First-principles data

| Formula | Symmetry | System | observed | Theory | Remark | Result |
|---|---|---|---|---|---|---|
| γ-InSe | R3m | Al substituting for In (site 2 of 2), 12.5% Al | undoped InSe (layered bulk crystal, polytype not specified, R3m): band gap 1.35 eV (optical transmission) | HSE06+D3 | - | calculated max. energy gap near EF 1.390 eV; calculated occupied-unoccupied gap 1.390 eV |
| Al₅As₃Ga₂P₄ | R3m, #160 | neutral aluminum vacancy (site 1 of 5), 42-site supercell | - | GGA-PBEsol | doubtful: it relaxed to a cell whose proportions differ from the given one's by over 8% | calculated max. energy gap near EF 0.795 eV; calculated occupied-unoccupied gap 0.000 eV |
| STeW | P6̄m2, #187 | neutral interstitial hydrogen atom, 24-site supercell | - | HSE06+D3(BJ) | doubtful | calculated max. energy gap near EF 0.630 eV; net spin magnetization integrated over the cell 0.500 Bohr magnetons; maximum local spin moment 0.110 Bohr magnetons |
| BaMgS2O8 | R-3 | neutral Ba vacancy, 48-atom cell | - | r²SCAN+D3(BJ) | - | calculated max. energy gap near EF 7.000 eV; calculated occupied-unoccupied gap 0.000 eV |
| AsCuSr | P6₃/mmc, #194 | - | - | HSE06 hybrid DFT | - | calculated max. energy gap near EF 0.538 eV; calculated occupied-unoccupied gap 0.538 eV |
| CaFeLaO₆Sn | Pc, #7 | chlorine-on-oxygen substitution (site 6 of 6), site fraction 1/24 | - | HSE06 hybrid DFT | not the ground state; doubtful | calculated max. energy gap near EF 1.495 eV |
| chalcopyrite AgInSe2 | I-42d | - | band gap 1.24 eV (chalcopyrite) | HSE06 hybrid DFT | - | calculated max. energy gap near EF 1.018 eV; calculated occupied-unoccupied gap 1.018 eV |
| CdHg2S2Se | C2 | Sb substituting for Se, 1 in 4 | - | DFT-LDA | - | calculated max. energy gap near EF 0.400 eV; calculated occupied-unoccupied gap 0.000 eV |
| K2ThF6 | P-62m | O substituting for F (10-fold site), 16.7% O | - | B1WC | - | calculated max. energy gap near EF 4.085 eV; calculated occupied-unoccupied gap 3.093 eV; net spin magnetization integrated over the cell 1 Bohr magnetons; maximum local spin moment 0.735 Bohr magnetons |
| AgSeTeY | Cmm2, #35 | neutral selenium interstitial, 32-site supercell | - | r²SCAN0 | - | calculated max. energy gap near EF 2.294 eV; calculated occupied-unoccupied gap 2.294 eV |
| SnGe2Si5 | Pm | - | - | HSE06 hybrid DFT | - | calculated max. energy gap near EF 0.630 eV; calculated occupied-unoccupied gap 0.630 eV |
| F₄Ni | P1̄, #2 | chlorine-on-fluorine substitution (3-fold site), site fraction 1/28 | - | r²SCAN+rVV10 | - | calculated max. energy gap near EF 2.630 eV; calculated occupied-unoccupied gap 2.630 eV |
| Ag₂F₆Mn | C2/m, #12 | mercury-on-silver substitution, site fraction 1/6 | - | r2SCAN meta-GGA | - | calculated max. energy gap near EF 0.674 eV; calculated occupied-unoccupied gap 0.571 eV |
| chalcopyrite GeP₂Zn | I4̄2d, #122 | iridium-on-germanium substitution, site fraction 1/8 | undoped GeP2Zn (chalcopyrite, I-42d): band gap 2.2 eV (298 K) | HSE06 hybrid DFT | doubtful | calculated max. energy gap near EF 0.444 eV; net spin magnetization integrated over the cell 1 Bohr magnetons; maximum local spin moment 0.414 Bohr magnetons |
| CdHg₄S₈Zn₃ | P3m1, #156 | - | - | TPSSh | - | calculated max. energy gap near EF 0.903 eV; calculated occupied-unoccupied gap 0.903 eV |
| Hf₂MgO₅ | Cmc2₁, #36 | neutral hafnium-on-magnesium antisite, 32-site supercell | - | r²SCAN+rVV10 | - | calculated max. energy gap near EF 3.907 eV; calculated occupied-unoccupied gap 0.936 eV |
| pyrite-type N₂Si | - | zinc-on-silicon substitution, site fraction 1/16 | - | DSH | - | calculated max. energy gap near EF 5.163 eV; calculated occupied-unoccupied gap 1.492 eV; net spin magnetization integrated over the cell 2 Bohr magnetons; maximum local spin moment 0.184 Bohr magnetons |
| S₂Sn | I4₁/amd, #141 | carbon-on-sulfur substitution, site fraction 1/16 | undoped S2Sn (P-3m1): band gap 2.2 eV (298 K, direct) | r²SCAN+rVV10 | - | calculated max. energy gap near EF 0.511 eV; calculated occupied-unoccupied gap 0.511 eV |
| HgRhF6 | R-3 | neutral Hg vacancy, 32-atom cell | - | r²SCANh | - | calculated max. energy gap near EF 1.166 eV; calculated occupied-unoccupied gap 0.086 eV; net spin magnetization integrated over the cell 6 Bohr magnetons; maximum local spin moment 0.952 Bohr magnetons |
| Ca2Ga2O5 | Ima2 | Cd substituting for Ga (4-fold site), 25% Cd | - | PBE0-1/3 | doubtful: the run may have ended in a false, metastable or unconverged electronic or spin state | calculated max. energy gap near EF 3.300 eV; calculated occupied-unoccupied gap 0.000 eV |
| BH₄Li | Ama2, #40 | neutral lithium vacancy, 48-site supercell | - | HSE06 hybrid DFT | doubtful | calculated max. energy gap near EF 6.013 eV; net spin magnetization integrated over the cell 1 Bohr magnetons |
| wurtzite MgSe | P6₃mc, #186 | - | MgSe (zincblende, F-43m): band gap 4.0 eV | HSE06+SOC | - | calculated max. energy gap near EF 3.542 eV; calculated occupied-unoccupied gap 3.542 eV |
| NiO₆Ta₂ | P4₂/mnm, #136 | silver-on-tantalum substitution, 12.5% Ag-doped | - | DD-RSH-CAM | - | calculated max. energy gap near EF 2.570 eV; calculated occupied-unoccupied gap 1.818 eV; net spin magnetization integrated over the cell 8 Bohr magnetons; maximum local spin moment 1.850 Bohr magnetons |
| Ca2LaFeO6 | R-3 | neutral H interstitial, 40-atom cell | - | DD-r²SCANH | not the ground state | calculated max. energy gap near EF 1.974 eV; calculated occupied-unoccupied gap 1.974 eV; net spin magnetization integrated over the cell 13 Bohr magnetons; maximum local spin moment 3.328 Bohr magnetons |